Calculations on Y$_2$CoGe$_6$ (No. 38) with r2SCAN yield a formation enthalpy of -0.47 eV per atom. With r²SCAN+rVV10, we obtain for lithium strontium vanadate (LiSrVO$_4$) (No. 9) a formation enthalpy of -2.92 eV per atom. With r2SCAN, we obtain for BaGaSi (No. 187) a magnetic moment per atom of 0.00 μB/atom. With r2SCAN, we obtain for Na2HgO2 (I4/mmm) a bulk modulus B of 51 GPa. Calculations on SrCu$_2$As$_2$ (No. 139) with r2SCAN yield a bulk modulus B of 76 GPa. With r²SCAN+D4, we obtain for P2NCl7 (C2/m) a magnetic moment per atom of 0.00 μB/atom. Calculations on HfMn$_5$Ni (No. 107) with r2SCAN yield a formation enthalpy of -0.12 eV per atom. Experiment gives ZnIn2S4 (R3m) a volume of 22.65 Å³/atom (diffraction). With r²SCAN+rVV10, we obtain for zinc indium sulfide (ZnIn$_2$S$_4$) (No. 121) an average volume per atom of 23.2 A^3/atom. Measurements on Li2CO3 (C2/c) find a formation enthalpy of -1215.9 kJ/mol, or -2.1003 eV/atom (298 K). With PBE0, we obtain for lithium carbonate (Li$_2$CO$_3$) (No. 152) a formation enthalpy of -1.96 eV per atom. Measurements on Cs3GeF7 (P4/mbm) find a volume of 20.06 Å³/atom (diffraction). With r2SCAN, we obtain for Cs$_3$GeF$_7$ (No. 127) an average volume per atom of 19.8 A^3/atom. In the lab, ZrCl2 (phase not stated) shows a formation enthalpy of -502 kJ/mol, or -1.734 eV/atom (298.15 K). Calculations on ZrCl2 (P3m1) with r²SCAN+D4 yield a formation enthalpy of -1.90 eV per atom. Calculations on TaFeSi (No. 189) with r2SCAN yield a maximum local magnetic moment of 2.11 Bohr magnetons, a magnetic polarization J of 0.00 T, an abs(P(E$_F$)) of 0.0 % and an energy change from FM to the most stable non-FM ordering of -85 meV per magnetic atom. Calculations on LiRhTl$_2$ (No. 123) with r2SCAN yield a formation enthalpy of -0.10 eV per atom. With r2SCAN, we obtain for CaMgCo$_2$H$_6$ (No. 123) a calculated E$_g$ (direct) of 1.70 eV. Calculations on Ac3 Ag1 S7 Sn1 (P63, #173) with HSE06 yield a magnetic moment per atom of 0.00 μB/atom. Calculations on HfMn (Pm-3m) with PBE yield a formation enthalpy of -0.10 eV per atom. With HSE06, we obtain for CsMnF5 (Pnma) a band gap narrowing due to parallel spin alignment (HSE06) of 0.50 eV and an E$_g$ (HSE06, FM) of 4.43 eV. Calculations on WMo2Se6 (Cmcm) with HSE06 yield a calculated E$_g$ (direct) of 1.52 eV. Calculations on LiZr2(PO4)3 (R-3c) with r2SCAN yield a magnetic moment per atom of 0.00 μB/atom. Calculations on Cs$_2$NaGaP$_2$ (No. 72) with r²SCAN+rVV10 yield a formation enthalpy of -0.63 eV per atom. Calculations on tetragonal molybdenum monoboride with r²SCAN, quasi-harmonic to first order yield a r2SCAN-calculated average linear thermal expansivity at T = 300 K of 5.5 10⁻⁶/K, a r2SCAN average linear TEC in the range 300–1000 K of 6.7 10⁻⁶/K, an average Grüneisen parameter at 300 K (r2SCAN) of 1.75 and a thermal pressure coefficient αK_T at 300 K calculated with r²SCAN of 5.24 MPa/K. With a learned potential, which relaxed it where DFT didn't, we obtain for K3PdO3 (P-1) an average atomic volume at the MLIP-relaxed geometry of 17.57 A^3/atom, a formation energy from geometry optimization with a machine learning interatomic potential alone of -1.158 eV per atom and an energy relative to competing phases after MLIP-only relaxation of 65 meV atom⁻¹. With HSE06, we obtain for Sc(CN$_2$)Br (No. 51) a calculated E$_g$ (direct) of 3.27 eV. Calculations on Pt$_2$ZrAl (No. 194) with r2SCAN yield a shear modulus μ of 71.7 GPa and a Young's modulus of elasticity of 191 GPa. With r²SCAN+U, we obtain for SrLuCuFeO$_5$ (No. 99) a formation enthalpy of -2.46 eV per atom. In the lab, K2MnO4 (Pnma) shows a density of 2.8 g/cm³ (296 K). With r²SCAN+U, we obtain for K2MnO4 (Fd-3m) a mass density of 2.90 g/cm^3. Calculations on LiH$_2$F$_3$ (No. 152) with PBE yield a magnetic moment per atom of 0.00 μB/atom. Calculations on Tl$_3$BrCl$_2$ (No. 164) with r²SCAN+rVV10 yield a formation enthalpy of -1.12 eV per atom. Calculations on Li2Tl2SnTe4 (Fmm2) with G0W0@HSE06 yield a minimum direct energy gap E$_g$ from HSE06-based G₀W₀ of 1.62 eV and a smallest vertical gap relative to the band gap E$_g$, both from HSE06-based G₀W₀ of 0.05 eV. With PBE, we obtain for Cs$_2$SiTe$_3$ (No. 12) an average volume per atom of 55.4 A^3/atom. With r²SCAN+rVV10, we obtain for Hf$_2$(CN$_2$)N$_2$ (No. 71) a magnetic moment per atom of 0.00 μB/atom. With r2SCAN, we obtain for Li$_8$Au$_2$S$_5$ (No. 87) a calculated band gap E$_g$ of 2.26 eV.